| compound | space group | system | theory | remark | theoretical minimum vertical band gap [eV] | measured |
|---|---|---|---|---|---|---|
| GaAl2As3 | P3m1 | - | HSE06@PBE | - | 1.853 | - |
| ordered Hf0.5Ti0.5Br4 | P2 | in the HfTiCl8 lattice | PBE+D3(BJ) | - | 1.663 | - |
| ordered In0.5GaAl0.5Se3 | Cm | - | PBEsol | - | 0.568 | - |
| 4H-silicon carbide | P63mc | uniaxial [1-100] strain of +0.8% | GW (G₀W₀@PBE) | - | 4.247 | unstrained SiC (3C, F-43m): smallest direct gap 6.0 eV (298 K) |
| Zn4S3O | Cm | -1.2% biaxial strain parallel to (010) | PBEsol | - | 0.716 | - |
| K2SeO | P-6m2 | - | PBE | - | 0.463 | - |
| AgLaI4 | Pmc21 | in the NaLaI4 lattice | HSE06@PBE | - | 3.221 | - |
| 2H-tungsten diselenide | - | - | GW (G₀W₀@PBE) | - | 1.987 | smallest direct gap 1.69 eV (as the energy of the A exciton, extrapolated to 0 K, by reflectance contrast spectroscopy, on a flake 20 nm thick) |
| GeSi2O6 | C222 | uniaxial strain ∥ [001]: +1%, transverse dimensions constant | PBE | - | 4.457 | - |
| LiSbTe2 | P-3m1 | uniaxial [0001] strain of -1% | HSE06@PBE | - | 1.061 | - |
| orthorhombic calcium titanate | - | - | LAK | - | 3.066 | smallest direct gap 3.5 eV (orthorhombic perovskite, Gamma-Gamma, approximate) |
| HfZr3S2Se6 | Pm | -3% uniaxial strain along [010] | GFN1-xTB (tight binding) | doubtful: it relaxed to a cell whose proportions differ from the given one's by over 8% | 0.127 | - |